DFT results

Calculations on tetragonal WTaO<sub>4</sub> (space group #113) with PET-OMat-S (machine-learned potential) (remark: doubtful: it relaxed to a cell whose proportions differ from the given one's by over 8%) yield an elastic stiffness c44 of 62.65 GPa, a ν (Hill average) of 0.332, a longitudinal sound velocity v<sub>l</sub> (polycrystalline) of 5.716 km/s, a transverse wave speed c<sub>T</sub> in a polycrystalline solid of 2.867 km/s and a θ<sub>D</sub> from elastic constants of 411.8 K. Calculations on GeSiS4 (space group I-4) (+3.6% uniaxial strain along [110], other dimensions held) with RPBE yield a calculated direct gap E<sub>g</sub>,dir of 2.441 eV. Calculations on Ga3AlPAs3 (space group R3m) (+2% biaxial strain in the (0001) plane, other dimensions held) with DFT (PBEsol) yield an orientationally averaged effective hole mass (harmonic average) of 0.116 m_0, a total energy per atom referenced to zero strain of 9.262 meV per atom and a mean in-plane stress (negative in compression) of 3.344 GPa. Calculations on rhombohedral PbCdS<sub>2</sub> (space group #166) (cell parameters taken from PbCdSe<sub>2</sub>) with PET-MAD-S 1.6 (machine-learned potential) yield a lowest Γ-point phonon frequency excluding acoustic modes (imaginary reported as negative) of -58.51 cm^-1. With DFT (PBEsol), we obtain for orthorhombic GaSb (space group #59) a density of states within about 0.4 eV of the Fermi energy of 0.487 states/eV per atom. Calculations on Ga5AlN6 (space group P3m1) (-0.5% uniaxial strain along [11-20]) with DFT (PBEsol) yield an a of 3.170 Å, a lattice constant c of 15.48 Å, a crystal density of 5.687 g/cm^3, a mean NN distance of 1.928 Å, a shortest N–X distance (X in the first shell) of 1.895 Å and a maximum distance from N to its first-shell neighbors of 1.958 Å. Calculations on MoSi2 (space group P6222) (on the lattice of CrSi2) with DFT (PBE) yield a mean NN distance of 2.467 Å and an average distance from the Mo site to its 10 nearest neighbors of 2.518 Å. Calculations on orthorhombic HfTiO<sub>4</sub> (space group #59) (under an applied pressure of 4 GPa) with DFT (PBEsol) yield an a of 3.434 Å, a cell length b of 3.466 Å, a lattice constant c of 10.12 Å, a crystal density of 8.008 g/cm^3, a mean NN distance of 1.973 Å and a shortest O–X distance (X in the first shell) of 1.936 Å. As measured, HfTiO4 (Pbcn) at ambient pressure has a density of 7.21 g/cm³. With MACE-MPA-0 (machine-learned potential), we obtain for monoclinic LuScSi<sub>2</sub>O<sub>7</sub> (space group #5) a lowest Γ-point phonon frequency excluding acoustic modes (imaginary reported as negative) of 117.5 cm^-1. With DFT (PBEsol), we obtain for trigonal Cd<sub>5</sub>HgTe<sub>6</sub> (space group #164) a V/N of 27.1 A^3/atom. With DFT (PBEsol), we obtain for cubic CaNbO<sub>3</sub> (space group #221) (cell parameters taken from CaTiO<sub>3</sub>) a calculated band gap of 0.00 eV. With rev-vdW-DF2, we obtain for trigonal WMoSeTe<sub>3</sub> (space group #156) (-2.25% biaxial strain in (0001), no Poisson relaxation) (remark: without LO-TO splitting) a highest phonon wavenumber at q = 0 (without LO–TO splitting) of 315 cm^-1. With DFT (PBE), we obtain for trigonal CoCu<sub>4</sub>Si<sub>3</sub> (space group #162) a magnetic moment of 0.00 μB/atom. With PBE+U, we obtain for monoclinic GdPt<sub>4</sub>P<sub>6</sub> (space group #15) a magnetic moment of 0.67 μB/atom. With PET-OMat-S (machine-learned potential), we obtain for anatase TiO<sub>2</sub> ((110) in-plane biaxial strain of -2%) a V/N of 11.5 A^3/atom. In experiments on unstrained TiO2 (I41/amd), the volume is 11.37 Å³/atom (298 K, diffraction). With GFN1-xTB (tight binding), we obtain for monoclinic Ti<sub>4</sub>CN<sub>3</sub> (space group #12) ((010) in-plane biaxial strain of +1%) a V/N of 9.5 A^3/atom.